First-principles data

When ordered Cd₀.₅Zn₀.₅Te [P3m1, No. 156] is calculated with r²SCAN, the calculated minimum vertical band gap is 1.305 eV.
When Rb₂AgSbCl₆ [Fm3̄m, No. 225] (biaxially strained by -1.2% in the (111) plane) is calculated with r2SCAN+D3(BJ), the calculated minimum vertical band gap is 2.631 eV.
We ran r2SCAN+rVV10 on CaPbHfTiO₆ [I4̄, No. 82] and found that its calculated minimum vertical band gap is 3.029 eV.
When a sheet of BiInSe3 (+0.75% biaxial strain in its plane) is calculated with TPSS, the calculated minimum vertical band gap is 1.588 eV.
We ran LAK on Mg4ZrTiO8 [C2/m] and found that its calculated minimum vertical band gap is 3.627 eV.
When a freestanding sheet of ordered W₀.₅Mo₀.₅S₂ (isotropic in-plane strain of -0.5%) is calculated with HSE06@PBE, the calculated minimum vertical band gap is 2.320 eV.
We ran LDA on ordered Zr₀.₅Ti₀.₅O₂ [P2₁, No. 4] (uniaxial ε_[010] = +3%, ε⊥ = 0) and found that its calculated minimum vertical band gap is 2.518 eV. As measured, unstrained Zr0.5Ti0.5O2 (alloy, Pbcn) has a band gap of 3.65 eV (diffuse reflectance at room temperature).
We ran GGA-PBEsol on TlGaSeTe [Fmmm, No. 69] (-0.8% uniaxial strain parallel to [100]) and found that its calculated minimum vertical band gap is 0.170 eV.